Simulation summary

compound & symmetry & case & functional & remark & result & experimental value \\
\hline
ZrReNi$_{2}$B$_{2}$ & Cmmm, No. 65 & - & r2SCAN & - & crystal density 10.14 g/cm^3; energy relative to competing phases 101 meV per atom; E$_{coh}$ 6.32 eV per atom; density of states at the Fermi energy 0.37 per eV per atom & - \\
SrMnAs$_{2}$ & P4/nmm, No. 129 & - & r2SCAN & - & site magnetic moment (max.) 3.88 μ_B; volume magnetization μ$_{0M}$ 0.00 T; Fermi-level spin polarization magnitude 0.0 %; energy change from FM to the most stable non-FM ordering -501 meV per magnetic atom & - \\
MnCl2 & Pnnm & - & r2SCAN+U & - & crystal density 3.06 g/cm^3 & MnCl2 (R-3m): density = 2.93 g/cm³ \\
PtSnS & Pca2$_{1}$, No. 29 & - & r2SCAN & - & formation energy from the elements -0.66 eV per atom & - \\
NaLiTiO3 & C2/m & - & HSE06 & - & calculated energy band gap 5.00 eV & - \\
GdHfAl$_{6}$ & I4mm, No. 107 & - & r2SCAN & - & crystal density 5.66 g/cm^3; energy relative to competing phases 65 meV per atom; E$_{coh}$ 4.37 eV per atom; density of states at the Fermi energy 0.25 per eV per atom & - \\
Sc$_{2}$Pt$_{2}$Sn & P3m1, No. 156 & - & r2SCAN & - & crystal density 9.94 g/cm^3; energy relative to competing phases 62 meV per atom; E$_{coh}$ 5.67 eV per atom & - \\
Hf6FeTe2 & P-62m & - & r2SCAN & the magnetic order is undecided & magnetic moment 0.07 μB/atom & - \\
GaAl$_{2}$CrO$_{6}$ & R3, No. 146 & - & r2SCAN+U & - & formation energy from the elements -2.82 eV per atom & - \\
SmCoBi & F-43m & - & r2SCAN & - & formation energy from the elements -0.39 eV per atom & - \\
La$_{2}$FeO$_{5}$ & Cmc2$_{1}$, No. 36 & - & r2SCAN+U & the magnetic order is undecided & site magnetic moment (max.) 3.42 μ_B; volume magnetization μ$_{0M}$ 0.46 T; Fermi-level spin polarization magnitude 100 %; energy change from FM to the most stable non-FM ordering 1 meV per magnetic atom & - \\
TiCrAl & Imma, No. 74 & - & PBE & - & formation energy from the elements -0.16 eV per atom & - \\
NaMoSi$_{2}$O$_{6}$ & I4/m, No. 87 & - & r2SCAN & - & crystal density 3.37 g/cm^3; energy relative to competing phases 39 meV per atom; E$_{coh}$ 5.88 eV per atom & - \\
chromium(II) chloride & Pnnm, No. 58 & kelvin: 600 & PBEsol+DMFT on the frontier bands at 600 K, paramagnetic & - & PM-phase bandgap E$_{g}$ with the frontier bands treated in DMFT 5.1 eV; paramagnetic-state persistent on-site moment (one Cartesian component) from dynamical mean-field theory on the frontier bands 4 μ_B; instantaneous m$_{loc}$ along one axis (DMFT, frontier bands) 3.99 μ_B & - \\
BeAl$_{2}$SiN$_{4}$ & Pc, No. 7 & - & HSE06 & - & calculated smallest direct gap 6.51 eV & - \\
Cs$_{2}$NiBr$_{6}$ & P6$_{3}$mc, No. 186 & NM calculation & r2SCAN+rVV10 & - & V/N 31.5 Å^3/atom & - \\
PbNi3O6 & C2/m & - & r2SCAN+rVV10 & - & crystal density 6.58 g/cm^3; E$_{coh}$ 4.58 eV per atom & - \\
Ac$_{2}$Te$_{2}$Se & R$\bar{3}$m, No. 166 & - & r2SCAN+rVV10 & - & formation energy from the elements -1.84 eV per atom & - \\
Ac$_{2}$NiCoO$_{6}$ & R$\bar{3}$, No. 148 & - & HSE06 & - & crystal density 9.37 g/cm^3 & - \\
Ni2In-type strontium hydride & - & - & HSEsol & - & V/N 13.3 Å^3/atom & SrH2 (Pnma): volume = 14.93 Å³/atom (293 K, diffraction) \\
PtBrCl & P-1 & - & r2SCAN+rVV10 & - & crystal density 7.16 g/cm^3; E$_{coh}$ 3.39 eV per atom & - \\
PaIr & Cmcm, No. 63 & - & r2SCAN & - & crystal density 16.30 g/cm^3; energy relative to competing phases -178 meV per atom; E$_{coh}$ 7.72 eV per atom; density of states at the Fermi energy 1.14 per eV per atom & - \\
sodium bifluoride & I4/m, No. 87 & NM calculation & PBE & - & bulk modulus 21 GPa & - \\
Cs$_{2}$Ca$_{3}$Ge$_{8}$ & R$\bar{3}$, No. 148 & - & HSE06 & - & calculated energy band gap 1.30 eV & - \\
LiNb$_{3}$Ir$_{3}$Ga$_{3}$ & Imm2, No. 44 & - & r2SCAN & - & magnetic moment 0.00 μB/atom & - \\
body-centered tetragonal protactinium & - & - & r2SCAN & - & bulk modulus 100 GPa & bulk modulus = 118 GPa (Pa-I, body-centered tetragonal, 298 K, isothermal, Birch-Murnaghan fit, high-pressure X-ray diffraction) \\
CaSmAlO$_{4}$ & I4mm, No. 107 & - & r2SCAN+rVV10 & - & formation energy from the elements -3.56 eV per atom & - \\
cesium periodate & I4$_{1}$/amd, No. 141 & - & G0W0 from r2SCAN (with r2SCAN's spin-orbit coupling added) & - & calculated minimum direct band gap (G0W0+SOC) 6.75 eV; calculated energy difference between the lowest direct and fundamental quasiparticle gaps (G₀W₀ including spin–orbit coupling) 0.03 eV & - \\
PaUTi & P6$_{3}$/mmc, No. 194 & - & PBE & - & crystal density 14.27 g/cm^3; energy relative to competing phases 42 meV per atom; E$_{coh}$ 6.16 eV per atom; density of states at the Fermi energy 1.25 per eV per atom & - \\
Ca3As4 & Fdd2 & - & r2SCAN & - & crystal density 4.02 g/cm^3; energy relative to competing phases 7 meV per atom; E$_{coh}$ 3.64 eV per atom & - \\
K$_{3}$NaFeCl$_{6}$ & C2/m, No. 12 & - & r2SCAN+U+rVV10 & - & V/N 38.5 Å^3/atom & K3NaFeCl6 (R-3c): volume = 25.66 Å³/atom (84 K, diffraction) \\
LiMnCoGe & F$\bar{4}$3m, No. 216 & - & r2SCAN & - & formation energy from the elements -0.19 eV per atom & - \\